Simulation summary

Compound; Symmetry; Case; Method; Remark; Calculated band gap [eV]; measured
O6PbSc2Zr; R3, rhombohedral; -; hybrid DFT (HSE06); -; 4.35; -
Cl6KNaSr2; R3, rhombohedral; under biaxial strain of -1.6% in the (10-10) plane; OFR2; -; 5.38; -
Ge3Se5Sn2; Immm, orthorhombic; under biaxial strain of -3% in the (001) plane; hybrid DFT (HSE06); -; 0.00; Sn0.40Ge0.60Se (Pnma): band gap 1.05 eV (nanostructure, diffuse reflectance)
BrClCs6O2; Cmmm, orthorhombic; -; v2-sregTM; -; 0.70; -
Cu3Ir2Pt2; C2/m, monoclinic; -; vdW-DF; -; 0.00; -
BaCd2Cs2Se4; C2/m, monoclinic; lattice parameters set to Cs2BaCd2Te4 values; DFT (PBEsol); -; 1.39; -
C15 ZrCo2; Fd-3m; +1.5% biaxial strain in the (001) plane, other dimensions held; DFT (r2SCAN); -; 0.00; -
AgS4SnTi; Imma, orthorhombic; -1% strain applied along the [001] axis; DFT (r2SCAN); -; 0.00; -
C22H12S2; P21; -; SCC-DFTB+LJ (tight binding); -; 1.84; -
HfMn2Zn3; P4/mmm; -; DFT (r2SCAN); not the ground state; 0.00; -
Mn3MoO6; R-3, rhombohedral; -; LDA+SOC; -; 0.00; -
alpha-strontium aluminate; -; under biaxial strain of -1% in the (100) plane; hybrid DFT (HSE06); -; 6.02; unstrained SrAl2O4 (P21): band gap 6.5 eV
NbPdNO; P4/nmm; on the lattice of NbNiNO; PBEsol+DMFT; -; 0.00; -
methane; I-43m, cubic; at 0.5 GPa; DFT-LDA; -; 7.72; -
MgSe2Sn; P4/nmm, tetragonal; -; hybrid DFT (HSE06); -; 0.52; -
CdI4Ti2; C2/m, monoclinic; under biaxial strain of +0.8% in the (001) plane; DFT (PBEsol); -; 0.00; -
C4F12O5Sb2; C2/c; at 1 GPa; DD-PBE0; -; 9.25; -
CH6BF4N3; R3m, rhombohedral; at 1 GPa; HSE06+D3; -; 7.41; CH6BF4N3 (R3m) at ambient pressure: optical gap 6.42 eV (UV transmission cut-off edge)
C10H14O4Pt; P-1; +1% biaxial strain in the (001) plane; rVV10; -; 2.24; -
Sc2Zn5Pb; Amm2; -; WC; -; 0.00; -
Cu2S3SiTeZn; Cm, monoclinic; ordered Cm structure with 50% unlike-atom pairs; GW (G0W0 from PBEsol); -; 1.54; -
Pt5Ag4; I4/m; -; DFT (r2SCAN); -; 0.00; -
AlGa4InP6; Pmm2, orthorhombic; -; B3PW91; -; 2.67; -
CaCoGe2Ni; P4_2/mmc, tetragonal; -; hybrid DFT (HSE06); -; 0.00; -
Ag2CdS2SeSnTe; Cm, monoclinic; -; DFT (PBEsol); -; 0.00; -
Cu2Ir7Sr3; R-3m, rhombohedral; at 2.5 GPa; DFT (r2SCAN); -; 0.00; -
L10 PdAu; P4/mmm; -; DFT (PBEsol); -; 0.00; -
Fe2La3O3P2; I4/mmm, tetragonal; +4.5% shear, axes [100] and [001]; DFT (PBEsol); -; 0.00; -
Cu4In3Ni4Pd; P3m1, trigonal; at 6 GPa; hybrid DFT (HSE06); -; 0.00; -
CaO5Te2; C2/c, monoclinic; -; hybrid DFT (HSE06); -; 3.93; -
Sn2S3Se; P-1; -; DD-RSH-CAM; -; 1.96; -
Cu3BrI2; Imm2; -; B3PW91; -; 2.76; -